crystal & space group & system & method & result & experiment \\
\hline
HfZr2TiN4 & I-4m2 & - & SevenNet-l3i5 (machine-learned potential) & shear modulus (Hill average) 128.3 GPa; Young's modulus (Hill average) 330.3 GPa; elastic constant C11 495.8 GPa; elastic constant C12 140.4 GPa; elastic constant C13 135.3 GPa; elastic constant C33 517.1 GPa & - \\
Al2 Ru3 Ti1 & #164 & - & PET-OMAD-S (machine-learned potential) & shear modulus (Hill average) 93.28 GPa; Young's modulus (Hill average) 242.6 GPa; elastic constant C11 331.7 GPa; elastic constant C12 138.1 GPa; elastic constant C13 136.7 GPa; elastic constant C33 335.5 GPa & - \\
cubic BP & - & - & PBEsol & shear modulus (Hill average) 163.3 GPa; Young's modulus (Hill average) 370.7 GPa; elastic constant C11 346.3 GPa; elastic constant C12 80.87 GPa; elastic constant C44 187.6 GPa & shear modulus = 136 GPa, Young's modulus = 362 GPa (polycrystal, nanoindentation), C11 = 315 GPa (zincblende), C12 = 100 GPa (293 K), C44 = 160 GPa (293 K) \\
Cd2 S1 Se1 & #8 & - & PET-OMAD-S (machine-learned potential) & shear modulus (Hill average) 15.48 GPa; Young's modulus (Hill average) 42.46 GPa; highest zone-centre vibration of the computed cell 273.2 cm⁻¹; energy of mixing from CdSe and CdS in the P63mc structure 5.443 meV/atom; Poisson's ratio (Hill average) 0.372; longitudinal speed of sound in a polycrystal 3.790 km/s & - \\
B2 CuSc & Pm-3m & - & MACE-MPA-0 (machine-learned potential) & shear modulus (Hill average) 42.25 GPa; Young's modulus (Hill average) 107.7 GPa; elastic constant C11 130.6 GPa; elastic constant C12 53.73 GPa; elastic constant C44 45.01 GPa; Poisson's ratio (Hill average) 0.274 & - \\
Mg1 Te2 Zn1 & #115 & - & PBEsol & shear modulus (Hill average) 16.08 GPa; Young's modulus (Hill average) 42.93 GPa; elastic constant C11 70.33 GPa; elastic constant C12 22.69 GPa; elastic constant C13 36.11 GPa & - \\
rock-salt ZrC & #225 & - & PET-MAD-S 1.6 (machine-learned potential) & shear modulus (Hill average) 155.4 GPa; Young's modulus (Hill average) 374.0 GPa; elastic constant C11 450.6 GPa; elastic constant C12 90.10 GPa; elastic constant C44 140.7 GPa; Poisson's ratio (Hill average) 0.203 & shear modulus = 173 GPa (298 K), Young's modulus = 410 GPa (cubic), C11 = 470 GPa (roughly, at room temperature, from phonon dispersion curves), C12 = 99 GPa (rock salt, single crystal), C44 = 160 GPa (rock salt (B1)), Poisson's ratio = 0.196 (cubic, polycrystal, 293 K) \\
zinc-blende MgSe & #216 & - & PBEsol & shear modulus (Hill average) 15.12 GPa; Young's modulus (Hill average) 41.04 GPa; elastic constant C11 59.22 GPa; elastic constant C12 42.48 GPa; elastic constant C44 22.44 GPa; highest zone-centre vibration of the computed cell 314.8 cm⁻¹ & - \\
Cu3AgBr4 & Pm-3m & - & GFN1-xTB (tight binding) & shear modulus (Hill average) 17.34 GPa; Young's modulus (Hill average) 47.77 GPa; highest zone-centre vibration of the computed cell 178.8 cm⁻¹; Poisson's ratio (Hill average) 0.377; longitudinal speed of sound in a polycrystal 3.828 km/s; transverse speed of sound in a polycrystal 1.699 km/s & - \\
C1 N2 Ta1 W2 & #187 & - & PET-MAD-S 1.6 (machine-learned potential) & shear modulus (Hill average) 169.9 GPa; Young's modulus (Hill average) 426.5 GPa; elastic constant C11 487.6 GPa; elastic constant C12 177.6 GPa; elastic constant C13 169.4 GPa; elastic constant C33 619.0 GPa & - \\
Au & Fm-3m & - & PET-OMAD-S (machine-learned potential) & shear modulus (Hill average) 17.57 GPa; Young's modulus (Hill average) 50.86 GPa; elastic constant C11 176.6 GPa; elastic constant C12 152.9 GPa; elastic constant C44 22.93 GPa; highest zone-centre vibration of the computed cell 145.1 cm⁻¹ & shear modulus = 27 GPa (fcc), Young's modulus = 78 GPa (293 K), C11 = 186 GPa (single crystal, 298 K, adiabatic), C12 = 157 GPa (single crystal, 298 K, adiabatic), C44 = 42 GPa (cubic, single crystal, 296.5 K) \\
zinc-blende BAs & - & - & PBE & shear modulus (Hill average) 124.9 GPa; Young's modulus (Hill average) 284.9 GPa; elastic constant C11 266.4 GPa; elastic constant C12 64.72 GPa; elastic constant C44 144.2 GPa & shear modulus = 128 GPa (zinc blende, single crystal, from measured elastic constants), Young's modulus = 388 GPa (cubic, single crystal), C11 = 285 GPa (zinc blende, single crystal, surface acoustic waves and picosecond ultrasonics), C12 = 79.5 GPa (cubic, single crystal, 298 K), C44 = 149 GPa (zinc blende, single crystal, 300 K, picosecond ultrasonics with literature bulk modulus) \\
Al2 Hf1 & #191 & - & PET-MAD-S 1.6 (machine-learned potential) & shear modulus (Hill average) 70.64 GPa; Young's modulus (Hill average) 176.7 GPa; elastic constant C11 199.5 GPa; elastic constant C12 91.14 GPa; elastic constant C13 66.69 GPa; elastic constant C33 216.2 GPa & - \\
C2 Ta1 V1 & #187 & - & SevenNet-l3i5 (machine-learned potential) & shear modulus (Hill average) 100.8 GPa; Young's modulus (Hill average) 262.6 GPa; elastic constant C11 374.6 GPa; elastic constant C12 152.8 GPa; elastic constant C13 93.57 GPa; elastic constant C33 588.2 GPa & - \\
alpha-GeTe & #160 & at 1.5 GPa & PBEsol & shear modulus (Hill average) 39.05 GPa; Young's modulus (Hill average) 94.05 GPa; elastic constant C11 119.0 GPa; elastic constant C12 21.48 GPa; elastic constant C13 33.60 GPa & GeTe (R3m) at ambient pressure: shear modulus = 23.4 GPa (ultrasonic pulse-echo time of flight), Young's modulus = 50.9 GPa (resonant ultrasound spectroscopy at room temperature) \\
Br3 F1 Rb4 & #221 & - & PBEsol & shear modulus (Hill average) 7.73 GPa; Young's modulus (Hill average) 19.80 GPa; highest zone-centre vibration of the computed cell 111.5 cm⁻¹; Poisson's ratio (Hill average) 0.281; longitudinal speed of sound in a polycrystal 2.744 km/s; transverse speed of sound in a polycrystal 1.514 km/s & - \\
Mo & Im-3m & at 7.5 GPa & PET-OMAD-S (machine-learned potential) & shear modulus (Hill average) 100.1 GPa; Young's modulus (Hill average) 269.2 GPa; elastic constant C11 464.0 GPa; elastic constant C12 200.4 GPa; elastic constant C44 83.22 GPa; Poisson's ratio (Hill average) 0.344 & Mo (Im-3m) at ambient pressure: shear modulus = 119.64 GPa (polycrystal, 298 K), C12 = 176 GPa (single crystal, 293 K, ultrasonic), C44 = 110 GPa (single crystal, 293 K, ultrasonic), Poisson's ratio = 0.293 (fiber); Mo (bcc, Im-3m) at ambient pressure: Young's modulus = 330 GPa, C11 = 465 GPa (single crystal) \\
NaCl-type BaS & - & - & PBEsol & shear modulus (Hill average) 26.01 GPa; Young's modulus (Hill average) 65.80 GPa; elastic constant C11 104.7 GPa; elastic constant C12 17.67 GPa; elastic constant C44 18.19 GPa & - \\
Al1 P2 Sc1 & #115 & - & PET-MAD-S 1.6 (machine-learned potential) & shear modulus (Hill average) 17.07 GPa; Young's modulus (Hill average) 47.62 GPa; elastic constant C11 120.9 GPa; elastic constant C12 36.63 GPa; elastic constant C13 62.32 GPa; elastic constant C33 118.5 GPa & - \\
TaTiMo2 & P2/m & - & MACE-MPA-0 (machine-learned potential) & shear modulus (Hill average) 68.03 GPa; Young's modulus (Hill average) 184.4 GPa; Poisson's ratio (Hill average) 0.355; longitudinal speed of sound in a polycrystal 5.335 km/s; transverse speed of sound in a polycrystal 2.527 km/s; elastic Debye temperature 333.2 K & - \\
F2Pb & Fm-3m & - & PET-OMAD-S (machine-learned potential) & shear modulus (Hill average) 19.09 GPa; Young's modulus (Hill average) 52.33 GPa; elastic constant C11 95.65 GPa; elastic constant C12 53.61 GPa; elastic constant C44 17.90 GPa; Poisson's ratio (Hill average) 0.371 & shear modulus = 22.7 GPa (β), Young's modulus = 60.6 GPa (β), C11 = 88.8 GPa (cubic, single crystal, 300 K), C12 = 47.2 GPa (cubic, single crystal, 300 K), C44 = 24.54 GPa (fluorite, single crystal), Poisson's ratio = 0.33 (β) \\
C3 Nb1 Ta1 V1 & #107 & - & PET-OMAD-S (machine-learned potential) & shear modulus (Hill average) 163.8 GPa; Young's modulus (Hill average) 412.8 GPa; elastic constant C11 521.8 GPa; elastic constant C12 234.9 GPa; elastic constant C13 138.1 GPa; elastic constant C33 525.4 GPa & - \\
half-Heusler LuPtSb & - & - & PET-OMAD-S (machine-learned potential) & shear modulus (Hill average) 48.93 GPa; Young's modulus (Hill average) 126.5 GPa; elastic constant C11 168.2 GPa; elastic constant C12 68.36 GPa; elastic constant C44 48.27 GPa; highest zone-centre vibration of the computed cell 167.8 cm⁻¹ & - \\
L10 CuPd & #123 & - & PBEsol & shear modulus (Hill average) 52.82 GPa; Young's modulus (Hill average) 144.6 GPa; highest zone-centre vibration of the computed cell 243.5 cm⁻¹; Poisson's ratio (Hill average) 0.369 & - \\